First-principles data

| Formula | Symmetry | Method | Result | experiment |
|---|---|---|---|---|
| CaAuP | P63/mmc | PBE | average volume per atom 21 Å³ per atom | volume 20.47 Å³/atom (diffraction) |
| SiPNCl₆ | C2/m | HSE06 | computed lowest direct bandgap 4.55 eV | - |
| FeSc₂GaO₆ | P6̄m2 | r2SCAN+U | mass density 4.64 g/cm^3; signed distance to the hull of all other phases (positive above) 23 meV/atom | - |
| Li₂BeB | F4̄3m | PBE | ΔH_f 0.2 eV per atom | - |
| Mn₃Fe₂O₂F₈ | P2₁ | r2SCAN+U | ΔH_f -2.6 eV per atom | - |
| aragonite (CaCO₃) | - | HSE06 | computed band gap 6.3 eV | - |
| Cs₂FeO(PO₄) | Cc | r2SCAN+U | computed band gap 3.2 eV | - |
| BaSrZn₂Sn₂ | P6̄m2 | r2SCAN | net spin moment 0.0 μB/atom | - |